Calculated properties

1. aluminum monoselenide in Cmcm: HSE06+D3 mean atomic volume 25.4 Å^3/atom
2. Zr<sub>5</sub>Ru in C2/m, substitutional Ti impurity at the Zr site (13-fold site), 1 out of 30: HSE06 hybrid DFT density of states within about 0.4 eV of the Fermi energy 0.842 states/eV per atom
3. WVO<sub>4</sub>(010) surface in Pbcn, 5.5 Å thick: PBEsol+DMFT (remark: not the ground state) largest persistent d-electron local moment in the paramagnet 2.884 μ_B, largest instantaneous d-shell magnetic moment 2.978 μ_B
4. Hf<sub>2</sub>Ni<sub>2</sub>Si<sub>3</sub> in P2<sub>1</sub>/m, neutral Ni self-interstitial, periodic cell with 28 atoms: r2SCAN meta-GGA density of states within about 0.4 eV of the Fermi energy 0.372 states/eV per atom
5. IrCuZn<sub>6</sub> in Pmm2, neutral Zn-site vacancy (site 2 of 4), periodic cell with 32 atoms: DFT (PBEsol) density of states within about 0.4 eV of the Fermi energy 0.305 states/eV per atom
6. NbRu<sub>2</sub>Al in Fm-3m, substitutional Li impurity at the Nb site, 1 out of 8: r2SCAN meta-GGA density of states within about 0.4 eV of the Fermi energy 0.410 states/eV per atom
7. Sr<sub>2</sub>SnS<sub>3</sub> in C2/c: r2SCAN meta-GGA strong optical absorption onset E<sub>onset</sub> at 10 μm⁻¹ 2.398 eV, reflectance R at λ = 589 nm 27.62 %, index of refraction n for 589 nm light 3.215, extinction coefficient at 589 nm 0.022, index of refraction n for 193 nm light 1.592, extinction coefficient at 193 nm 1.383
8. Ca<sub>2</sub>Pt<sub>3</sub>Cu in R-3m, neutral Cu-on-Ca antisite defect, periodic cell with 24 atoms: HSE06 hybrid DFT density of states within about 0.4 eV of the Fermi energy 0.345 states/eV per atom
9. MgGa<sub>2</sub>GeN<sub>4</sub> in Amm2: DFT (PBEsol) strong optical absorption onset E<sub>onset</sub> at 10 μm⁻¹ 3.253 eV, reflectance R at λ = 589 nm 19.17 %, index of refraction n for 589 nm light 2.543, extinction coefficient at 589 nm 0.177, index of refraction n for 193 nm light 2.737, extinction coefficient at 193 nm 1.429
10. Ba2CoB2O6 in C2/m, (100) surface, 4.2 Å film: DFT (PBEsol) (remark: not the ground state) highest spin magnetic moment among all atomic sites 2.451 μ_B
11. rock-salt MnN in Fm-3m, Pb substituting for Mn, 1 in 16: HSEsol (remark: not the ground state; doubtful) net spin magnetization integrated over the cell 60.93 μ_B
12. Ta<sub>2</sub>Co<sub>3</sub>Al<sub>3</sub> in P-4m2, substitutional Cu impurity at the Co site (next to 4 Al, 4 Co and 4 Ta), 1 out of 12: HSE06 hybrid DFT (remark: doubtful: the cell isn't fully relaxed) substitution energy 0.42 eV
13. ZrRhAl<sub>5</sub> in P4/mmm: PET-MAD-S 1.6 (machine-learned potential) single-crystal elastic constant C44 69.77 GPa, Voigt-Reuss-Hill Poisson ratio ν<sub>VRH</sub> 0.230
14. ordered SnS<sub>1.5</sub>Te<sub>0.5</sub> in C2/m, 2D form, thickness of 2 layers: HSE03 calculated E<sub>g</sub> (direct) 1.162 eV
15. Hf<sub>4</sub>AuC<sub>2</sub>S in P-6m2, substitutional B impurity at the C site, 1 out of 8: r2SCAN+SOC density of states within about 0.4 eV of the Fermi energy 0.412 states/eV per atom
16. L12 PtNi3 in Pm-3m, Cu substituting for Pt, 1 in 8: BEEF-vdW (remark: doubtful: it includes the strain energy of another functional's geometry) substitution energy 0.43 eV
17. Sb<sub>4</sub>S<sub>3</sub>SeTe<sub>2</sub> in R3m, substitutional I impurity at the S site (site 2 of 3), x_I = 4.76%: HSE06+D3(BJ) calculated maximum bandgap in the neighbourhood of the Fermi energy 0.734 eV, calculated gap between the highest occupied and lowest unoccupied levels 0.000 eV
18. LaY<sub>4</sub>Se<sub>5</sub> in R-3m, neutral N interstitial defect, 30-atom cell, μ<sub>i</sub> = μ<sub>i</sub>(pure element): r2SCAN+SOC (remark: doubtful: it includes the strain energy of another functional's geometry) formation energy -1.46 eV
19. AlInBi<sub>4</sub>Se<sub>8</sub> in P2/m: DFT (PBEsol) (remark: doubtful: the cell and its end members may not have kept one structure) InBi<sub>2</sub>Se<sub>4</sub>–AlBi<sub>2</sub>Se<sub>4</sub> mixing energy (Pbam endmembers as reference) 10.65 meV per atom
20. GaAl<sub>4</sub>PAs<sub>4</sub> in P1, substitutional S impurity at the As site (site 4 of 4), 1 out of 12: BEEF-vdW (remark: doubtful: it includes the strain energy of another functional's geometry) substitution energy 0.25 eV
21. ordered Mg<sub>0.25</sub>Zn<sub>0.75</sub>S(010) surface in Cm, 3.8 Å thick: HISS calculated VBM–CBM gap 4.78 eV; vs observed: Mg0.25Zn0.75S (alloy, P63mc): band gap = 3.95 eV (film, 300 K, optical transmission)
22. Zn<sub>3</sub>SeTe<sub>2</sub>(010) surface in Cc, 12.6 Å thick: DFT (PBEsol) electron affinity χ 3.69 eV
23. Ag<sub>2</sub>Au<sub>6</sub>Ga<sub>2</sub>Sb in Cm: MACE-MPA-0 (machine-learned potential) mean atomic volume 18.7 Å^3/atom
24. Nb<sub>4</sub>ZnSnC<sub>2</sub> in P-6m2, neutral Zn-on-Sn antisite defect, 32-atom cell, μ<sub>i</sub> = μ<sub>i</sub>(pure element): HSE06 hybrid DFT (remark: doubtful: it includes the strain energy of another functional's geometry) formation energy -0.41 eV
25. PdCo<sub>7</sub>Si<sub>2</sub>Ge<sub>2</sub> in Pm, neutral B interstitial defect, periodic cell with 24 atoms: DFT (PBEsol) density of states within about 0.4 eV of the Fermi energy 0.836 states/eV per atom, spin polarization around the Fermi energy -17.58 %, net spin magnetization integrated over the cell 4.893 μ_B, highest spin magnetic moment among all atomic sites 0.593 μ_B
26. SrAgCu2 in R3m, (11-20) surface, 4.3 Å film: DFT-LDA (remark: doubtful) work function Φ 3.58 eV
27. Ti<sub>8</sub>C<sub>4</sub>N<sub>3</sub>O in R-3m: SCAN density of states within about 0.4 eV of the Fermi energy 0.326 states/eV per atom
28. tetragonal yttrium dicarbide, substitutional S impurity at the C site, x_S = 10%: HISS density of states within about 0.4 eV of the Fermi energy 0.167 states/eV per atom
29. Hf<sub>2</sub>Zr<sub>3</sub>SSe<sub>9</sub> in Cm: PET-MAD-S 1.6+D3(BJ) (machine-learned potential) mean atomic volume 25.0 Å^3/atom
30. Sc<sub>6</sub>ReO<sub>12</sub>(11-20) surface in R-3, 9.2 Å thick: HISS highest spin magnetic moment among all atomic sites 0.490 μ_B
31. GaAgFr<sub>2</sub>F<sub>6</sub> in Fm-3m: r2SCAN meta-GGA calculated maximum bandgap in the neighbourhood of the Fermi energy 3.348 eV, calculated gap between the highest occupied and lowest unoccupied levels 3.348 eV
32. Nb<sub>3</sub>Ir in Pm-3n, substitutional Cd impurity at the Nb site, 1 out of 24: rev-vdW-DF2 density of states within about 0.4 eV of the Fermi energy 0.752 states/eV per atom